1. WC-type ZrSe: r2SCAN magnetic moment per atom 0.00 μB per atom
2. Ti16Sn7O46(CO2) in C2/m: r2SCANh magnetic moment per atom 0.00 μB per atom
3. Al5O3N3 in Pmm2: r2SCAN shear elastic modulus 71 GPa, Young modulus 180 GPa
4. monoclinic Cu6Sn5: LDA incompressibility 107 GPa; vs experiment: bulk modulus 84.4 GPa (ultrasonic pulse-echo)
5. Cd4BeSe5 in I-4, neutral Cd vacancy, Cd-rich: r2SCAN+rVV10 formation enthalpy 3.56 eV
6. orthorhombic perovskite SrOsO3: r2SCAN ΔE_f -1.95 eV/atom
7. YAlTeO6 in P-31c: r2SCAN ΔE_f -2.60 eV/atom
8. PuReB2 in Pnma: r2SCAN magnetic moment per atom 0.00 μB per atom
9. In2GeSe in I-42d: r2SCAN magnetic moment per atom 0.00 μB per atom
10. Ba2PtO3 in Imm2, gap: HSE06, wavelength: 589, thickness: 500: r2SCAN with independent particles and HSE06's gap difference in optical absorption threshold between polarizations 0.59 eV, α(589 nm) 0.36 per μm, photovoltaic efficiency limit for an absorber thickness of 500 nm 13.2 %, high-frequency dielectric constant ε_∞ in the independent-particle approximation 5.19
11. Mo3C2 in R-3c, temperature: 1600: PET-MAD spread in axial thermal expansivity (largest minus smallest) from 300 to 1600 K, by molecular dynamics with a foundation-model potential 11.3 10⁻⁶/K
12. Ti7TaC8 in Fm-3m, dilute solid solution of selenium: r2SCAN enthalpy of solution of Se substituting for C 0.47 eV, ΔH_sol(Se on C site) at saturation 2.42 eV, relaxation volume of Se on the C site 13.1 Å^3
13. KLiTiO3(110) in C2/c: r2SCAN γ_surf 0.45 J/m^2
14. Bi4InS7 in Cm: r2SCAN+rVV10 ΔE_f -0.43 eV/atom
15. NaInO2 in R-3m: derived from HSE06, and from the study of self-trapping (r2SCAN, with the carrier's self-interaction removed), with any spin-orbit correction calculated bandgap with any SOC correction, minus the depth of the hole polaron level 2.33 eV
16. AgCd8In15Br32 in Cm, (021) surface: r2SCAN γ_surf 0.13 J/m^2